Calculated properties

PbSnO₂, free-standing 2D crystal by PBE0@PBE → calculated direct band gap 4.125 eV
GeSi₂N₄ (Imma, no. 74), +2.4% uniaxial strain along [100], other dimensions held by PBE+D3 → calculated direct band gap 1.666 eV
niobium monophosphide (P6̄m2, no. 187) by SCAN → N(E) within ~0.2 eV of EF 0.212 states/eV per atom, Fermi-surface average of vF 3.557 10⁵ m/s
10H-SiC (P3m1) by r²SCAN+D4 → volume per atom 10.3 Å³/atom [measured: volume = 10.34 Å³/atom (diffraction)]
MnP-type chromium monophosphide (Pnma, no. 62) by DFT-PBEsol → volume per atom 11.7 Å³/atom [measured: volume = 12.47 Å³/atom (diffraction)]
Ba3Ti3O8 (C2/m), -2% uniaxial strain along [100] by PET-OMat-S (machine-learned potential) → total energy per atom referenced to zero strain 3.380 meV per atom, tension-positive uniaxial stress -3.829 GPa
Sr₂HfTiO₆ (P4/mmm, no. 123) by DFT-r2SCAN (remark: doubtful: it includes the strain energy of another functional's geometry) → E_f -3.58 eV atom⁻¹
AuCu3-type LaPd₃, -1% biaxial strain in the (001) plane by DFT-PBEsol → lowest Γ-point phonon frequency excluding acoustic modes (imaginary reported as negative) 101.6 1/cm
ordered MnSe₀.₅Te₀.₅, free-standing 2D crystal by DFT-PBE (remark: not the ground state) → net spin moment 1.16 μB/atom
diplatinum silicide (P6₃/mmc, no. 194) by DFT-PBEsol → E_f -0.48 eV atom⁻¹ [measured: Pt2Si (I4/mmm): formation enthalpy = -213 kJ/mol (298 K)]
WGeSi (Amm2, no. 38), +2% uniaxial strain along [010] by DFT-PBE → total energy per atom referenced to zero strain 6.592 meV per atom, tension-positive uniaxial stress 7.290 GPa
IrCu₃Al₈ (C222, no. 21), +2% biaxial strain in the (001) plane by PW91 → calculated bandgap 0.00 eV
Ga₂AlInAs₃Sb (Pmm2, no. 25), -3% biaxial strain in the (010) plane by DFT-PBEsol (remark: doubtful) → total energy per atom referenced to zero strain 18.42 meV per atom
ZnCdCo₄O₈ (F4̄3m, no. 216) by CHGNet 0.3.0 (machine-learned potential) → lowest Γ-point phonon frequency excluding acoustic modes (imaginary reported as negative) 92.55 1/cm
InAgO (C2/c, no. 15) by DFT-PBEsol → N(E) within ~0.4 eV of EF 0.256 states/eV per atom, shear modulus (VRH average) 8.59 GPa, Young's modulus (Voigt–Reuss–Hill average) 24.52 GPa, Poisson's ratio (Voigt–Reuss–Hill average) 0.428, speed of sound (longitudinal, polycrystalline) 3.154 km s⁻¹, polycrystalline shear wave velocity 1.121 km s⁻¹
Tl₂Y₂S₃O (Pm, no. 6) by DFT-PBEsol → harmonic mean of the directional hole effective masses 0.406 m_0
MgCdSSe (Pmm2, no. 25), -3% biaxial strain in the (001) plane, other dimensions held by DFT-PBEsol → calculated bandgap 1.72 eV
ZnVAsO6 (Cm) by DFT-r2SCAN → calculated bandgap 2.44 eV
FeSb₂S₄ (Pnma, no. 62), at 9 GPa by PBE+rVV10L (remark: doubtful) → calculated direct band gap 0.219 eV
Ba₂TiSnO₆ (P4/mmm, no. 123) by B3LYP → calculated bandgap 4.18 eV
ordered GaAs₀.₇₅P₀.₂₅ (Cm, no. 8) by r²SCAN+D3(BJ) → volume per atom 22.0 Å³/atom
TiGa (P4/mmm, no. 123), on the lattice of MnGa by PET-OMat-S (machine-learned potential) → lowest Γ-point phonon frequency excluding acoustic modes (imaginary reported as negative) 262.0 1/cm
C15b MgCu₄Sn, +1% uniaxial strain along [110] by DFT-PBEsol → volume per atom 14.2 Å³/atom
W₂MoSe₆, free-standing 2D crystal, on the lattice of W2MoS6 by HSE06@PBE → ionization potential 5.19 eV